crystal, symmetry, case, theory, remark, result, experiment
PdAu₃, "I4/mmm, #139", -, r²SCAN, -, Debye temperature from elastic wave velocities 163.9 K, -
Pt₇Ag, "R3̄m, #166", pressure: 5 GPa, MACE-MPA-0 (machine-learned potential), -, volume 15.6 Å³/atom, -
Hg6S4SeTe, Cm, -, PET-OMat-S (machine-learned potential), -, "Voigt–Reuss–Hill shear modulus 14.37 GPa; modulus of elasticity (Hill average) 38.83 GPa; ν_VRH 0.351; polycrystalline longitudinal sound velocity 2.927 km s⁻¹; speed of sound (shear waves, polycrystal) 1.404 km s⁻¹; Debye temperature from elastic wave velocities 152.6 K", -
ordered In₀.₅Ga₀.₅P, "P3m1, #156", -, HSE06, -, calculated smallest direct gap 1.449 eV, "In0.5Ga0.5P (alloy, F-43m): band gap 1.9 eV (295 K)"
WZnPb₂O₆, "Fm3̄m, #225", in the unit cell of Ba₂ZnWO₆, HSE06@PBE, -, calculated smallest direct gap 3.845 eV, -
Zr5Te4, I4/m, -1.6% biaxial strain in the (001) plane, vdW-DF-C09, -, density of electronic states g(E) within roughly 0.2 eV on either side of the Fermi level 0.593 states/eV per atom, -
InNi₂CoSb, "P6̄m2, #187", +0.75% uniaxial deformation along [11̄00], OFR2, -, density of electronic states g(E) within roughly 0.2 eV on either side of the Fermi level 0.890 states/eV per atom, -
La₂MgTe₄, "R3̄m, #166", -, r2SCAN+D3(BJ), -, volume 35.5 Å³/atom, -
Sn6Se5Te, P-3m1, -, PBEsol, -, volume 27.1 Å³/atom, -
AlNaSe₂, "I4̄2d, #122", -1.6% uniaxial deformation along [110], PET-OMat-S+D3(BJ) (machine-learned potential), doubtful: it relaxed to a cell whose proportions differ from the given one's by over 8%, "energy relative to the unstrained structure -0.853 meV/atom; σ (uniaxial, tension positive) 0.608 GPa", -
CuNi₂Se₆, "C2/m, #12", -, rVV10, -, calculated band-gap energy 0.00 eV, -
Zn₂Hg₂STe₃, "Pmmm, #47", in the unit cell of Hg₂Sn₂STe₃, HSE06, -, density of electronic states g(E) within roughly 0.2 eV on either side of the Fermi level 0.226 states/eV per atom, -